Simulation summary

orthorhombic boron nitride (BN) (space group #42), 2D sheet, 3-layer stack; PBE0@PBE; computed bandgap: 5.89 eV; vs expt.: BN (hexagonal, P63/mmc): band gap = 5.9 eV (monolayer, 298 K, approximate value)
3C-silver (111) surface, 12.0 Å slab; DFT-LDA (remark: doubtful: it includes the strain energy of another functional's geometry); surface formation energy: 1.14 J/m²; vs expt.: Ag (Fm-3m): mean surface energy = 1.14 J/m²
tetragonal GaAlSb2 (space group #115); HSE06@PBE; computed direct gap Eg,dir: 1.292 eV
tetragonal strontium titanate (space group #140); PBE+U; computed bandgap: 2.31 eV; vs expt.: band gap = 3.2 eV (single crystal, 4.2 K, spectroscopic ellipsometry)
SrLi4CTe (space group R3m); HSE06 hybrid DFT; computed bandgap: 0.45 eV
trigonal magnesium silicon nitride (MgSiN2) (space group #156), (11-20) surface, 4.7 Å slab; r2SCAN meta-GGA; VBM depth below vacuum: 5.32 eV
orthorhombic PdPtSi2 (space group #26); DFT-LDA; average volume per atom: 14.6 Å3/atom
orthorhombic Sn3Se2Te (space group #71), neutral Sn vacancy defect (site 2 of 2), supercell size: 30 atoms, reference: pure elements; r2SCAN meta-GGA (remark: doubtful); E_form: 0.08 eV
hexagonal SrLa (11-20) surface (space group #187), 7.7 Å slab; DFT (PBEsol); mean density of states in a window of roughly ±0.2 eV centred on EF: 1.884 states/eV per atom
Y2ScInN4 (space group Cm); DFT (PBE); minimum interatomic distance: 2.247 Å
Cs2TeI6 (space group Fm-3m), (111) surface, 6.7 Å film; HSE06@PBE; electron affinity χ: 3.87 eV
wurtzite indium arsenide, As-site O, biaxial ε∥ = -2% on (0001), doping level 1/18; DFT (PBEsol) (remark: doubtful); net spin magnetization integrated over the cell: 0.497 μB; maximum local spin moment: 0.030 μB